Simulation summary

FeMgO2 (I4_1/amd) / PBE+U / stabilization energy of the best altermagnetic state over the best non-altermagnetic state 2.6 meV per magnetic atom / mean altermagnetic band splitting 0.089 eV / max. AM spin splitting 0.46 eV
Li5NCl2 (R-3m) / r2SCAN meta-GGA / total magnetic moment per atom 0.00 μ_B/atom
Li3Mn2NiAs3 (P4/nmm) / r2SCAN meta-GGA / total magnetic moment per atom 0.00 μ_B/atom
TiCuSn (P63/mmc) / r2SCAN meta-GGA / bulk modulus B 119 GPa
La3HfGe2As3 (P63/mcm) / r2SCAN meta-GGA / total magnetic moment per atom 0.00 μ_B/atom
Ra3(O2)F4 (C2/m) / r2SCAN+rVV10 / total magnetic moment per atom 0.00 μ_B/atom
Fe2ZnO4 (P4_122) / r2SCAN+U / E_form -1.69 eV/atom [lab value: Fe2ZnO4 (cubic, Fd-3m): formation enthalpy = -1179.1 kJ/mol (298 K)]
Zr3GeO8 (I-42m) / HSE06 hybrid DFT / computed energy band gap 5.73 eV
Zn2Li4GeSi (P-6m2) / r2SCAN meta-GGA / total magnetic moment per atom 0.00 μ_B/atom
Pt3Al2 (C2/m) / DFT (PBE) / bulk modulus B 198 GPa
SnW4Ta5 (R-3m) / r2SCAN meta-GGA / volume 17.3 A^3/atom
CrLi3O4 (Pmn2_1), double counting: following, kelvin: 1200 / PBEsol+DMFT at 1200 K / smaller of the magnetic-ion shares of the valence and conduction band edge states in DMFT, taken as 0 when no gap exists or a wide band sets it 0.0 %
TeO3 (R-3c) / DD-r2SCANH with spin-orbit coupling / computed energy band gap 3.74 eV [lab value: band gap = 3.1 eV (reanalysis of a published diffuse reflectance spectrum)]
NiBaO2 (P2_1/m) / r2SCAN+U / volume 16.5 A^3/atom [lab value: NiBaO2 (Cmcm): volume = 15.58 Å³/atom (diffraction)]
SrCuAlS3 (Cmcm) / DD-r2SCANH with spin-orbit coupling / minimum direct energy gap less the fundamental gap with the dielectric-dependent hybrid DD-r²SCANH 0.00 eV
Ni2NaO4 (R-3m) / r2SCAN+U / computed direct gap E_g^dir 0.41 eV
CdCl2-type MnCl2 / r2SCAN+rVV10 / volume 22.5 A^3/atom
CoO2 (Pbcn) / HSE06 hybrid DFT / bandgap calculated with the HSE06 hybrid functional 0.11 eV
Mn2PbO4 (P-1) / r2SCAN+U+rVV10 / computed energy band gap 1.23 eV
AlNiF5 (Immm) / r2SCAN+U / max. atomic moment 1.75 μ_B / μ_0M_s 0.00 T / ferromagnetic stabilization energy relative to the lowest competing magnetic order -4 meV per magnetic atom
CsGeF5 (R-3c) / DFT (PBE) / density 3.43 g/cm3 / energy above the convex hull of competing phases -15 meV per atom / energy of cohesion 4.10 eV/atom
Rh3EuC (Pm-3m) / r2SCAN meta-GGA / max. atomic moment 6.47 μ_B / μ_0M_s 0.00 T / Fermi-level spin polarization magnitude 0.0 % / ferromagnetic stabilization energy relative to the lowest competing magnetic order -8 meV per magnetic atom
GaAlN2 (P3m1) / r2SCAN+rVV10 / volume 10.8 A^3/atom
MgBe2B2N4 (P4/m) / DFT (PBE) / E_form -0.81 eV/atom